First-principles data

[PBE] LaPuSn in I4/mmm: mean atomic volume = 31.6 Å³ per atom
[r2SCAN] PdAu in Pm-3m: mean atomic volume = 16.3 Å³ per atom
[PBE] Fe3Co4As in Im-3m: mean atomic volume = 11.8 Å³ per atom
[HSE06] Mn4As2Te in R-3m: mean atomic volume = 21.2 Å³ per atom
[PBE] Sc2Ni3Si4 in Cmce: mean atomic volume = 13.7 Å³ per atom
[PBE] Pb2SnF6 in Imm2: mean atomic volume = 18.0 Å³ per atom
[r2SCAN+U] CrVO3(OH) in Pm: mean atomic volume = 8.9 Å³ per atom
[r2SCAN] RaBaPbO4 in P4/mmm: mean atomic volume = 18.2 Å³ per atom
[r2SCAN+rVV10] Na2In2SnS6 in I-42d: mean atomic volume = 26.7 Å³ per atom
[r2SCAN] half-Heusler ZrIrAs: mean atomic volume = 19.1 Å³ per atom
[r2SCAN] Na3CuMn2Te4 in Cm: mean atomic volume = 28.2 Å³ per atom
[HSE06] Ca2MgP2 in Pmc21: mean atomic volume = 23.9 Å³ per atom
[r2SCAN] SrBe2F6 in C2: mean atomic volume = 12.7 Å³ per atom
[PBEsol] Cu2Mg3S4 in R-3m: mean atomic volume = 16.1 Å³ per atom
[PBE] Fe2B in Fddd: mean atomic volume = 9.0 Å³ per atom; vs experiment: Fe2B (I4/mcm): volume = 9.24 Å³/atom (diffraction)
[r2SCAN] CsBiSe2 in R-3m: mean atomic volume = 34.3 Å³ per atom
[r2SCAN+D3] rhombohedral graphite (C) in R-3m: mean atomic volume = 8.8 Å³ per atom; vs experiment: volume = 8.74 Å³/atom (diffraction)
[HSE06] TlAuSe2 in P4/mbm: mean atomic volume = 28.4 Å³ per atom
[r2SCAN] Zr2BeSiSb2 in P-4m2: mean atomic volume = 20.4 Å³ per atom
[r2SCAN] AlAsO4 in P21212: mean atomic volume = 8.8 Å³ per atom; vs experiment: AlAsO4 (P3121): volume = 13.63 Å³/atom (293 K, diffraction)
[PBE] CsRbSe in Pnma: mean atomic volume = 48.0 Å³ per atom
[PBE] MnVF6 in R-3: mean atomic volume = 14.4 Å³ per atom
[r2SCAN] CeRuP in I41md: mean atomic volume = 19.0 Å³ per atom
[r2SCANh] RbAuO2 in Pmn21: mean atomic volume = 16.7 Å³ per atom; vs experiment: RbAuO2 (Cmcm): volume = 20.89 Å³/atom (diffraction)
[r2SCAN] Li2PbO2 in P21/m: mean atomic volume = 13.8 Å³ per atom
[r2SCAN] BaMg2Bi2 in P-3m1: mean atomic volume = 34.3 Å³ per atom; vs experiment: volume = 33.63 Å³/atom (diffraction)
[r2SCAN+D4] Ag2Se in Pbcm: mean atomic volume = 21.1 Å³ per atom; vs experiment: Ag2Se (P212121): volume = 19.86 Å³/atom (290 K, diffraction)
[r2SCAN+U] kotoite-type Co3(BO3)2: mean atomic volume = 9.5 Å³ per atom; vs experiment: volume = 9.49 Å³/atom (diffraction)
[r2SCAN] tetragonal Fe2As: mean atomic volume = 13.0 Å³ per atom; vs experiment: volume = 13.10 Å³/atom (diffraction)
[r2SCAN] LuMgBC2 in C2/m: mean atomic volume = 13.2 Å³ per atom
[vdW-DF3-opt2] PtSnS in Pca21: mean atomic volume = 19.5 Å³ per atom
[r2SCAN] SrSb in P63/mmc: mean atomic volume = 37.4 Å³ per atom